First-principles data

evGW0 from r2SCAN predicts that PbSb2O6-type CaSb₂O₆ in P3̄1m has an E_g^dir (evGW₀) of 6.43 eV.

evGW0 from r2SCAN gives SrAl₂Se₄ in Cccm an E_g^dir (evGW₀) of 5.00 eV.

evGW0 from r2SCAN predicts that CaSnO₃ in Pnma has an E_g^dir (evGW₀) of 5.12 eV.

evGW0 from r2SCAN gives CaAs₂O₆ in P3̄1m an E_g^dir (evGW₀) of 7.51 eV.

evGW0 from r2SCAN gives CdInSbTe in R3m an E_g^dir (evGW₀) of 0.85 eV.

evGW0 from r2SCAN predicts that MgBeSe₂ in I4̄2d has an E_g^dir (evGW₀) of 4.69 eV.

evGW0 from r2SCAN predicts that orthorhombic Sr₂ScGaO₅ has an E_g^dir (evGW₀) of 5.45 eV.

evGW0 from r2SCAN predicts that MgIn2Te4 in I-4 has an E_g^dir (evGW₀) of 2.47 eV.

evGW0 from r2SCAN gives ordered CdTe₀.₈S₀.₂ in P3m1 an E_g^dir (evGW₀) of 1.34 eV.

evGW0 from r2SCAN predicts that MgP2 in Pna21 has an E_g^dir (evGW₀) of 2.69 eV.

evGW0 from r2SCAN gives Ca2GeO4 in Pnma an E_g^dir (evGW₀) of 6.97 eV.

evGW0 from r2SCAN gives Sc2Ti2O7 in C2/m an E_g^dir (evGW₀) of 6.68 eV.

evGW0 from r2SCAN predicts that NaAg₃O₂ in Ibam has an E_g^dir (evGW₀) of 2.09 eV.

evGW0 from r2SCAN predicts that Ag₃GeO₄ in P1̄ has an E_g^dir (evGW₀) of 1.31 eV.

evGW0 from r2SCAN predicts that Hg3BeSe4 in I-42m has an E_g^dir (evGW₀) of 0.81 eV.

evGW0 from r2SCAN gives Ga₂CS in I4̄2d an E_g^dir (evGW₀) of 2.83 eV.

Experiment gives Mg3N2 (Ia-3) a band gap of 2.8 eV. evGW0 from r2SCAN gives anti-bixbyite Mg₃N₂ an E_g^dir (evGW₀) of 3.44 eV.

evGW0 from r2SCAN gives CdInPS in R3m an E_g^dir (evGW₀) of 1.73 eV.

evGW0 from r2SCAN gives Mg₂ZnS₃ in Cc an E_g^dir (evGW₀) of 5.10 eV.

In the lab, Ga2Se3 (Cc) shows a band gap of 1.98 eV (β, 300 K, electrical). evGW0 from r2SCAN predicts that β-Ga₂Se₃ in Cc has an E_g^dir (evGW₀) of 2.63 eV.

evGW0 from r2SCAN predicts that Ca₂Ge₃O₈ in C2/m has an E_g^dir (evGW₀) of 6.48 eV.

evGW0 from r2SCAN predicts that Mg2Ga2SeS4 in P-3m1 has an E_g^dir (evGW₀) of 2.37 eV.

evGW0 from r2SCAN gives Al₅As₃S₃ in Pmm2 an E_g^dir (evGW₀) of 2.97 eV.

As measured, In4SnS8 (Fd-3m) has a band gap of 2.0 eV (approximate). evGW0 from r2SCAN gives In₄SnS₈ in R3m an E_g^dir (evGW₀) of 1.83 eV.

evGW0 from r2SCAN predicts that MgGa₂SnN₄ in I4̄2m has an E_g^dir (evGW₀) of 2.75 eV.

When MgWO4 (P2/c) is measured, the band gap is 4.06 eV (wolframite, direct, optical absorption). evGW0 from r2SCAN predicts that wolframite-type MgWO₄ has an E_g^dir (evGW₀) of 5.73 eV.

evGW0 from r2SCAN gives Cs₂SnP₂ in Ibam an E_g^dir (evGW₀) of 3.11 eV.

evGW0 from r2SCAN gives chalcopyrite Ga₀.₅Al₀.₅As an E_g^dir (evGW₀) of 2.39 eV.

evGW0 from r2SCAN predicts that Rb2SnAs2 in Ibam has an E_g^dir (evGW₀) of 2.32 eV.

evGW0 from r2SCAN predicts that MgGa₂GeN₄ in I4̄2m has an E_g^dir (evGW₀) of 3.96 eV.

When ZnGa2GeN4 (alloy, P63mc) is measured, the band gap is 3.02 eV. evGW0 from r2SCAN gives ZnGa₂GeN₄ in I4̄2m an E_g^dir (evGW₀) of 3.42 eV.